At the DFT (PBE) level, lithium titanosilicate (P4/nmm) ((001)-plane biaxial strain: +0.75%) shows a hole mass (harmonic mean over directions) of 1.570 m_e, an energy relative to the unstrained cell of 0.728 meV/atom and a mean in-plane stress, positive in tension of 1.480 GPa.

At the DFT (PBEsol) level, Hg2AsI (R3m) (on the lattice of Cd2AsI) shows a density of states within about 0.2 eV of the Fermi level of 0.091 states/eV per atom.

According to HSEsol, a sheet of indium(II) telluride has an ionization energy of 5.97 eV.

According to rigid-ion Morse (force field), high-temperature clinoenstatite (MgSiO3) (C2/c) (-1% biaxial strain in the (010) plane) has a volume of 10.9 Å³ per atom. Experimentally, unstrained MgSiO3 (Pbca) has a volume of 10.42 Å³/atom (diffraction).

According to DFT (LDA), Cd4Zn2SSe5 (P3m1) ((0001)-plane biaxial strain: -1.5%) has a computed smallest direct gap of 0.349 eV.

According to DFT (PBEsol), the Nb-Mn-Al compound NbMn2Al (Fm-3m) ((001) biaxial strain, ε_∥ = +1%, ε_⊥ = 0) has a density of states within about 0.2 eV of the Fermi level of 0.789 states/eV per atom, a mean Fermi velocity of 2.218 10⁵ m/s, a spin polarisation near the Fermi level of -96.22 % and a largest spin moment on one atom of 1.156 μB.

At the SevenNet-0 (machine-learned potential) level, the Pt-Co-Al compound PtCoAl2 (P4/mmm) shows a volume of 13.1 Å³ per atom.

According to hybrid DFT (HSE06), a sheet of SnSSe (remark: doubtful) has an ionization energy of 6.35 eV.

According to DFT (r2SCAN), the Ag-Sn compound AgSn2 (Fm-3m) has a density of states within about 0.2 eV of the Fermi level of 0.491 states/eV per atom, an elastic constant C11 of 78.08 GPa, an elastic constant C12 of 54.52 GPa and an elastic constant C44 of -1.45 GPa.

According to MACE-MPA-0 (machine-learned potential), lead hafnium niobium oxide (Pb2HfNbO6) (I4mm) has a formation energy of -2.39 eV per atom.

According to PBE+D3(BJ), WMo3S3Se5 (P3m1) (-2.4% biaxial strain in the (0001) plane) has a lattice constant a of 3.150 Å, a lattice constant c of 25.21 Å, a density of 7.382 g/cm³, a mean distance to the nearest neighbour of 2.452 Å, a shortest distance from S to its first shell of neighbours of 2.391 Å and a longest distance from S to its first shell of neighbours of 2.400 Å.

According to MACE-MPA-0 (machine-learned potential), Zr2CN (P4/mmm) (uniaxial [001] strain of -1.5%) has a lowest optical phonon at the zone centre (negative if imaginary) of 179.4 cm⁻¹.

According to r2SCAN+D3(BJ)-ATM, dipotassium trisulfide (Cmc21) has a computed smallest direct gap of 1.654 eV.

According to DFT (PBEsol), tetragonal TaRu ((110)-plane biaxial strain: +1%) has a computed band gap of 0.00 eV.

According to PET-OMat-S (machine-learned potential), ordered InSe0.75S0.25 (Pm-3m) (uniaxial [111] strain of +3%) has an energy relative to the unstrained cell of 3.145 meV/atom and a uniaxial stress, positive in tension of 1.334 GPa.

According to DFT (LDA), SbBiO4 (Cmcm) has a hole mass (harmonic mean over directions) of 1.132 m_e.